Computed values

HSE06 gives orthorhombic Cu2GeSTe2 (space group #44) (strained +0.75% in shear between [100] and [010]) a computed band gap of 0.00 eV.
HISS+SOC predicts that rhombohedral BaSrZr2O6 (barium strontium zirconium oxide) (space group #160) (pressure: 20 GPa) (remark: doubtful: the cell's symmetry or starting geometry may have kept it from a lower structure) has a computed band gap of 5.87 eV.
PBEsol gives orthorhombic Ce2N2Cl5 (space group #65) (pressure: 4 GPa) a computed band gap of 0.00 eV.
evGW@r²SCAN predicts that CaLaAgS2Se (space group Cmcm) (on the lattice of PbLaAgS2Se) has a computed band gap of 3.45 eV.
HSE06 predicts that hexagonal intermetallic Ca2In (space group #189) (at the lattice parameters of Sr2In) has a computed band gap of 0.00 eV.
CAM-B3LYP predicts that orthorhombic ordered Mg0.5Zn0.5Se (space group #31) has a computed band gap of 5.60 eV.
HSE06 gives orthorhombic NaSb3O4Br2 (space group #38) a computed band gap of 2.48 eV.
PBEsol predicts that orthorhombic Mg2Cd2ZnTe5 (magnesium cadmium zinc telluride) (space group #44) has a computed band gap of 1.29 eV.
HSE06 gives Cs2PbTe2 (space group Ibam) (+2.4% biaxial strain in the (001) plane) a computed band gap of 2.07 eV.
HLE16 predicts that trigonal Mg7CdS6Se2 (space group #156) has a computed band gap of 3.54 eV.
HSE06 gives trigonal intermetallic Ta5Nb (space group #164) a computed band gap of 0.00 eV.
LDA (VWN) predicts that B1 NpS has a computed band gap of 0.00 eV.
HSE06 predicts that La2NiSb (space group Pnma) (+2% uniaxial strain along [001], other dimensions held) has a computed band gap of 0.00 eV.
PBEsol predicts that trigonal ZrTi2Pt3Si3 (zirconium titanium platinum silicide) (space group #156) has a computed band gap of 1.03 eV.
HSE06 predicts that orthorhombic intermetallic Zr2AgAuCd4 (space group #38) (at the lattice parameters of Zr2AgAuZn4) has a computed band gap of 0.00 eV.
PBEsol gives monoclinic In3TiCu2O6 (indium titanium copper oxide) (space group #12) a computed band gap of 0.00 eV.
HSE06 predicts that trigonal CaNa2Se2 (calcium sodium selenide) (space group #164) has a computed band gap of 3.33 eV.
HSE06 predicts that hexagonal SrTa4O11 (strontium tantalum oxide) (space group #182) has a computed band gap of 5.02 eV.
HISS predicts that hexagonal Mn6NiAs2 (manganese nickel arsenide) (space group #189) has a computed band gap of 0.00 eV.
r2SCAN gives monoclinic ordered Cs0.5Rb0.5O (space group #15) a computed band gap of 2.41 eV.
RS-DDH predicts that cubic perovskite PbSnO3 (space group Pm-3m) has a computed band gap of 3.05 eV. Experiment gives PbSnO3 (Fd-3m) a band gap of 2.8 eV (powder, UV-vis diffuse reflectance).
HISS+SOC predicts that monoclinic Hf2NbSnS8 (hafnium niobium tin sulfide) (space group #10) (under uniaxial strain of +2% in the [001] direction) has a computed band gap of 0.00 eV.
HSE06 gives Ruddlesden-Popper SnSr2O4 (space group #139) a computed band gap of 4.53 eV. As measured, SnSr2O4 (Cmce) has an optical gap of 4.6 eV (roughly, at an unstated temperature, by optical absorption).
LDA gives rhombohedral Zr2HfS3Se3 (space group #146) a computed band gap of 0.25 eV.